{"compound": "aluminium tantalate", "space_group": "I4₁md, #109", "system": "(110) face, film 9.2 angstroms in thickness", "method": "GGA-PBE", "calculated smallest direct gap [eV]": 3.074}
{"compound": "Cd₄ZnTe₅", "space_group": "R3m, #160", "system": "(11-20) face, film 9.1 angstroms in thickness", "method": "HSE", "calculated smallest direct gap [eV]": 2.230, "experiment": "bulk Cd4ZnTe5 (alloy, F-43m): band gap = 1.57 eV (300 K, optical transmission cut-on)"}
{"compound": "hexagonal lanthanum(III) oxide", "space_group": "P-3m1, #164", "system": "(10-11) face, film 8.9 angstroms in thickness", "method": "PBE+D3", "calculated smallest direct gap [eV]": 1.284, "experiment": "La2O3 (C-form, Ia-3): optical gap = 5.6 eV (film, onset of strong absorption, UV absorption edge)"}
{"compound": "MgZn₄O₅", "space_group": "C2/m, #12", "system": "(100) face, film 4.3 angstroms in thickness", "method": "HSEsol", "calculated smallest direct gap [eV]": 1.142, "experiment": "Zn0.8Mg0.2O (alloy, Fm-3m): smallest direct gap = 4.73 eV (film, abstract says band gap)"}